DFT-PBE gives Cs2RbF3 (I4/mmm) an elastic stiffness coefficient c13 of 12.26 GPa, an elastic stiffness coefficient c33 of 38.78 GPa and an elastic stiffness coefficient c44 of 8.52 GPa. PET-MAD-S 1.6 (machine-learned potential) predicts that InGa2Sb2As (Imm2) has a bulk modulus B0 of 50 GPa. DFT-PBE predicts that thortveitite-type In2Si2O7 (at the lattice parameters of Y2Si2O7) has a calculated band gap Eg of 2.12 eV. PBE+U gives FeOCl (P2/c) a maximum spin magnetic moment on a single atom of 3.767 μ_B. GW (G0W0 from PBEsol) predicts that TiGeO4 (P-4m2) has a calculated band gap Eg of 3.28 eV. DFT (LDA) gives FeCoF2Cl2 (Cmmm) an atomic volume of 13.8 Å³/atom. Measurements on Ta2O5 (Pmmm) find a volume of 12.73 Å³/atom (diffraction). DFT-PBE predicts that Ta2O5 (Pbam) has an atomic volume of 17.9 Å³/atom. r²SCAN+rVV10 predicts that Ag2InSb (Pmma) has a density of states within about 0.2 eV of the Fermi energy of 0.365 states/eV per atom. DFT-PBEsol gives ordered Mg0.125Zn0.875O (Pm) (+1.6% [010] uniaxial strain) a calculated minimum direct energy gap of 0.840 eV. AM05 gives a sheet of NbOI2 (remark: doubtful) an average electron effective mass of 0.29 m_0. PBE+D3(BJ) gives TiS2 (P-3m1) (under uniaxial strain of +2.4% in the [1-100] direction, other dimensions fixed) a mean Fermi velocity ⟨vF⟩ of 3.026 10⁵ m/s, an E_strain of 4.503 meV/atom and a uniaxial normal stress (compression negative) of 3.303 GPa. TPSS gives GeSiCSn (Pmm2) (at 20 GPa) a density of states within about 0.2 eV of the Fermi energy of 0.213 states/eV per atom and a mean Fermi velocity ⟨vF⟩ of 9.319 10⁵ m/s. DFT-PBE gives PdHf2 (Fm-3m) (at the lattice parameters of PdAl2) a lowest Γ-point phonon frequency excluding acoustic modes (imaginary reported as negative) of 188.5 1/cm. DFT-PBE predicts that Na5LiS6 (Amm2) (biaxial ε∥ = -2.25%, (001) plane) has an atomic volume of 21.4 Å³/atom. EAM (force field) gives CoPtNi2 (P2/m) a lowest Γ-point phonon frequency excluding acoustic modes (imaginary reported as negative) of 98.46 1/cm. DFT-PBE predicts that ZrMo3Te8 (Pm) has a density of states within about 0.4 eV of the Fermi energy of 0.526 states/eV per atom. PET-MAD-S 1.6 (machine-learned potential) gives TiMo2NbSi4 (Pmm2) (remark: without LO-TO splitting) a highest optical phonon frequency at Γ of 413 1/cm. DFT-PBEsol gives PrZnPO (R-3m) a density of states within about 0.2 eV of the Fermi energy of 1.639 states/eV per atom, a near-EF spin polarization of 100 % and a maximum spin magnetic moment on a single atom of 1.857 μ_B. DFT-PBE gives Mg2SnSiO6 (R3) a directional harmonic mean hole mass ⟨1/mh*⟩⁻¹ of 2.157 m_0. Measurements on SrCu2O2 (I41/amd) find a band gap of 3.2 eV (p-type). DFT-PBE gives SrCu2O2 (I4_1/amd) (biaxial ε∥ = +1%, (001) plane) a calculated band gap Eg of 1.76 eV. HSE06@PBE gives WMo3Se3S3Te2 (Pm) a calculated minimum direct energy gap of 1.331 eV. DFT-PBEsol gives ordered Ge0.5Si0.5O2 (Cmmm) (-2.4% [100] uniaxial strain) an E_strain of 8.033 meV/atom and a uniaxial normal stress (compression negative) of -12.77 GPa. AM05 gives Ba2ZrSnO6 (P4/mmm) an average electron effective mass of 0.31 m_0. DFT-PBEsol predicts that Be3ZnO3Se (Pm) (under uniaxial strain of +1.5% in the [100] direction, other dimensions fixed) has an E_strain of 1.281 meV/atom and a uniaxial normal stress (compression negative) of 2.732 GPa. PBE+U gives Gd3AlS4Se2 (Cmc2_1) an atomic volume of 24.8 Å³/atom. DFT-PBE gives Li4MnCo3O8 (C2/m) a maximum spin magnetic moment on a single atom of 2.993 μ_B and an energy relative to the P2/m phase of -10.63 meV/atom. PET-MAD-S 1.6 (machine-learned potential) gives TaWN2 (P3m1) an atomic volume of 12.4 Å³/atom. MACE-MPA-0 (machine-learned potential) gives La4O3Te3 (P2/m) an atomic volume of 25.7 Å³/atom. HSE06@PBE gives Si2CO6 (C222) a calculated band gap Eg of 7.72 eV. DFT (LDA) gives Ge2BiSbTe5 (R3m) (biaxially strained by -1.5% in the (0001) plane, cell otherwise fixed) a calculated band gap Eg of 0.00 eV. rev-vdW-DF2 predicts that SrCaAsBr (Pmm2) (at the lattice parameters of SrCaAsI) has a lowest Γ-point phonon frequency excluding acoustic modes (imaginary reported as negative) of 47.42 1/cm. PET-MAD-S 1.6 (machine-learned potential) predicts that W2MoO9 (Cmmm) (biaxial ε∥ = -2.25%, (001) plane) has an E_strain of 22.79 meV/atom and a direction-averaged in-plane stress σip (positive for tension) of -11.31 GPa.